{"formula": "HfPtS4", "sg": "P2/m", "xc": "PBE+D3(BJ)", "V/N [Å³/atom]": 20}
{"formula": "NaYAsBr", "sg": "#160", "xc": "LDA", "V/N [Å³/atom]": 25}
{"formula": "B2 MgSc", "sg": "Pm-3m", "xc": "r2SCAN", "V/N [Å³/atom]": 23}
{"formula": "HZO", "sg": "#88", "xc": "PBE", "V/N [Å³/atom]": 11}
{"formula": "Ti₄VCN₄", "sg": "#71", "case": "-1% biaxial strain in the (001) plane", "xc": "PBEsol", "V/N [Å³/atom]": 9}
{"formula": "InGaPSb", "sg": "#25", "case": "-2.4% biaxial strain in the (001) plane", "xc": "PBE", "V/N [Å³/atom]": 27}
{"formula": "HfV3N4", "sg": "Cmmm", "xc": "MACE-MPA-0 (machine-learned potential)", "V/N [Å³/atom]": 9}
{"formula": "Zn₃GeO₄", "sg": "#160", "case": "-1% biaxial strain in the (0001) plane", "xc": "rev-vdW-DF2", "V/N [Å³/atom]": 12}
{"formula": "MnFePt₆", "sg": "#123", "case": "+1% biaxial strain in the (001) plane", "xc": "PET-OMat-S (machine-learned potential)", "V/N [Å³/atom]": 15}
{"formula": "B2 MgY", "measured": "volume = 27.65 Å³/atom (diffraction)", "xc": "PBEsol", "V/N [Å³/atom]": 27}
{"formula": "titanium dioxide", "sg": "#29", "case": "at 6 GPa", "measured": "TiO2 (P42/mnm) at ambient pressure: volume = 10.40 Å³/atom (diffraction)", "xc": "r2SCAN", "V/N [Å³/atom]": 10}
{"formula": "ZnCo₄O₇", "sg": "#15", "xc": "PBE+U", "V/N [Å³/atom]": 13}
{"formula": "magnesium acetylide", "sg": "#139", "xc": "rSCAN", "V/N [Å³/atom]": 12}
{"formula": "Fe3Co8Pd", "sg": "P2/m", "xc": "PET-OMat-S (machine-learned potential)", "V/N [Å³/atom]": 11}
{"formula": "Zr₂TiSSe₅", "sg": "#8", "case": "at 4 GPa", "xc": "r²SCAN+D3(BJ)", "V/N [Å³/atom]": 22}
{"formula": "Li3PO4", "sg": "Pnma", "case": "-1% biaxial strain in the (001) plane", "measured": "unstrained Li3PO4 (Pnma): volume = 9.93 Å³/atom (diffraction)", "xc": "MACE-MPA-0 (machine-learned potential)", "V/N [Å³/atom]": 10}
{"formula": "Bi₂Sb₂S₃Se₃", "sg": "#160", "case": "at 1 GPa", "xc": "PBE+D3(BJ)", "V/N [Å³/atom]": 25}
{"formula": "Ti3Ta3C4Si2", "sg": "P3m1", "case": "+0.8% biaxial strain in the (0001) plane", "xc": "PBE", "V/N [Å³/atom]": 13}
{"formula": "Al₇As₄Sb₃", "sg": "#160", "xc": "LDA", "V/N [Å³/atom]": 25}
{"formula": "CsHg4As3", "sg": "P4/mmm", "xc": "LDA", "V/N [Å³/atom]": 26}
{"formula": "SnZnSeTe", "sg": "#6", "xc": "PBEsol", "V/N [Å³/atom]": 28}
{"formula": "indium nitride", "sg": "#187", "measured": "InN (P63mc): volume = 15.39 Å³/atom (diffraction)", "xc": "GFN1-xTB (tight binding)", "V/N [Å³/atom]": 15}
{"formula": "magnesium oxide", "sg": "#223", "measured": "MgO (Fm-3m): volume = 9.44 Å³/atom (diffraction)", "xc": "r2SCAN", "V/N [Å³/atom]": 14}
{"formula": "Fe₈Co₇Ni", "sg": "#123", "case": "-3% biaxial strain in the (001) plane", "xc": "PET-OMat-S (machine-learned potential)", "V/N [Å³/atom]": 11}